compound, space group, system, theory, remark, result, expt.
SnMoS4, Cm, "sheet, 2 layers", PBE+D3(BJ), -, density of states within about 0.2 eV of the Fermi energy 0.341 states/eV per atom, -
WC-type niobium mononitride(11-20), -, 7.3-Å-thick slab, GGA-PBE, doubtful: it includes the strain energy of another functional's geometry, surface energy γ 2.96 J m⁻², -
AgInSe2, P4/nmm, "(100) surface, 7.9 Å film", GGA-PBEsol, -, mean nearest-neighbor separation 2.561 Å; slab thickness between the outermost nuclei 9.084 Å; shortest interatomic distance 2.501 Å, -
orthorhombic tantalum(V) oxide (Ta2O5), Pbam, -, LDA, -, calculated largest eigenvalue gap in the neighborhood of the Fermi level 2.930 eV; calculated occupied-unoccupied gap 2.930 eV, Ta2O5 (phase not stated): band gap = 4.2 eV (300 K)
rhombohedral ordered MgS0.375Se0.625, R3m, "As on the S site (site 3 of 3), x_As = 11.1%", r²SCAN, -, lattice parameter a 4.141 Å; c lattice constant 80.74 Å; ⟨d⟩ from the doped site to its 4 NNs 2.621 Å; relative change in mean atomic volume 0.827 %, -
monoclinic Hg3Cd2ZnS3Te3(010), Cm, 6.5-Å-thick slab, r2SCAN+rVV10, -, calculated lowest direct bandgap 1.250 eV, -
skippenite (Bi2Se2Te), -, -, PBE+D3(BJ), -, formation energy -0.31 eV/atom, formation enthalpy = -0.265 eV/atom
tetragonal Co2CaAs2(100), I4/mmm, 8.0-Å-thick slab, PET-OMat-S (machine-learned potential), -, surface energy γ 0.92 J m⁻², -
Y3Au2, P4/mbm, -, LDA, -, volume per atom 23.5 Å³/atom, "volume = 25.38 Å³/atom (293 K, diffraction)"
SnGeO4, P-421m, "Ag substituting for Sn, 1 in 4", WC, doubtful: it includes the strain energy of another functional's geometry, substitution energy 5.98 eV, -
trigonal SnCdSb2(11-20), P3m1, 6.9-Å-thick slab, optB88-vdW, -, surface energy γ 0.40 J m⁻², -
Si2GeO6, C222, -, SevenNet-l3i5+D3(BJ) (machine-learned potential), -, volume per atom 14.7 Å³/atom, -
In2AlP2As, P3m1, "(11-20) surface, 4.2 Å film", HSEsol, -, calculated E_g 2.59 eV, -
W2S3Se, P2/m, "sheet, 4 layers", rVV10, -, ionisation energy 4.92 eV, -
trigonal ordered MoSe0.5Te1.5, P3m1, "neutral missing Te atom (site 2 of 3), vs. pure elements, 24 atoms/cell", rVV10, -, defect formation energy 2.60 eV, -
MnSbSe3, -, atomically thin sheet, HSEsol, not the ground state, largest atomic spin magnetic moment 3.843 Bohr magnetons, -
nickeline (NiAs), P63/mmc, "(11-20) surface, 3.6 Å film", PET-OMat-S (machine-learned potential), -, surface energy γ 0.58 J m⁻², -
ZnRh2O4, Fd-3m, -, WC, doubtful: it includes the strain energy of another functional's geometry, formation energy -0.91 eV/atom, -
monoclinic PbGeS3, P21/c, "atomically thin sheet, 1-layer", rev-vdW-DF2, -, ionisation energy 6.10 eV, -
Ga3AlAs4, Cm, "(010) surface, 4.1 Å film", PBE+D3(BJ), -, calculated E_g 1.79 eV, "Ga0.75Al0.25As (alloy, F-43m): band gap = 1.81 eV (film, 300 K, direct, reflectivity)"
TiCrP, P-62m, "(10-10) surface, 11.0 Å film", GGA-PBEsol, doubtful, mean nearest-neighbor separation 2.369 Å; slab thickness between the outermost nuclei 9.627 Å; shortest interatomic distance 2.253 Å, -
rhombohedral ordered Sn0.25Ge0.625Si0.125, R3m, "neutral antisite Ge on the Sn sublattice (next to 4 Ge), 32-atom supercell", r²SCAN, -, density of states within about 0.4 eV of the Fermi energy 0.057 states/eV per atom, -
chalcopyrite In0.5Ga0.5P, I-42d, -, GGA-PBEsol, -, calculated E_g 1.11 eV, In0.5Ga0.5P (phase not stated): band gap = 1.83 eV (p-type layer in tandem cell)
hexagonal dinickel germanide (Ni2Ge), P63/mmc, -, PET-OMat-S (machine-learned potential), -, formation energy -0.28 eV/atom, Ni2Ge (Pnma): formation enthalpy = -111 kJ/mol